Compound  Space group  Theory  Result  experiment
Nb1 Ni14 V1  P4/mmm  r2SCAN meta-GGA  nearest neighbours (Ni–Ni) 2.45 Å; nearest neighbours (V–Ni) 2.49 Å; nearest neighbours (Nb–Ni) 2.51 Å  -
RbTl2MoCl8  P2/m  r2SCAN+U+rVV10 shifted to the HSE06 gap  refractive index at long wavelengths 2.69; electronic permittivity 7.26; refractive index at 589 nm 2.01; birefringence at long wavelengths 1.028; birefringence at 589 nm 1.406; onset of direct absorption at 1 per μm 0.72 eV  -
Cs2 Se4 Sr1 U1  P2/m  r2SCAN+rVV10  calculated band gap 0.62 eV  -
Fe2SiO4  Pnma  r2SCAN+U  bulk over shear modulus 3.01; longitudinal sound speed 6.75 km/s; transverse sound speed 3.24 km/s; mean sound speed 3.64 km/s; Debye temperature 487 K; minimum lattice thermal conductivity 1.5 W/(m K)  longitudinal speed of sound 6.64 km/s (fayalite (olivine)), transverse speed of sound 3.401 km/s (olivine, 298 K, Hill average from measured single-crystal elastic constants, resonance), mean speed of sound 3.786 km/s (measured elastic constants), Debye temperature 511 K (from elastic constants, acoustic Debye temperature)
ScMg3Au2  Pmc21  r2SCAN meta-GGA  elastic constant (C11) 98.1 GPa; elastic constant (C12) 70.5 GPa; elastic constant (C13) 75.1 GPa; elastic constant (C22) 119 GPa; elastic constant (C23) 52.6 GPa; elastic constant (C33) 74.5 GPa  -
Fe8 Mn1  I4/mmm  r2SCAN meta-GGA  plasma frequency 4.11 eV; rms Fermi velocity 3.29 ×10⁵ m/s; resistivity times mean free path 12.4 ×10⁻¹⁶ Ω m²; lowest plasma frequency 3.87 eV; highest plasma frequency 4.57 eV; resistivity times mean free path along best axis 9.23 ×10⁻¹⁶ Ω m²  -
Ba2 Ca1 Cu1 F14 Ga2  C2/c  HSE06 hybrid DFT  sizes of the largest moments within atomic spheres (Cu) 0.82 μB  -
K4NaCe3Se8  R-3m  r2SCAN+rVV10  nearest neighbours (Ce–Se) 2.88 Å; nearest neighbours (Na–Se) 3.02 Å; nearest neighbours (K–Se) 3.23 Å  -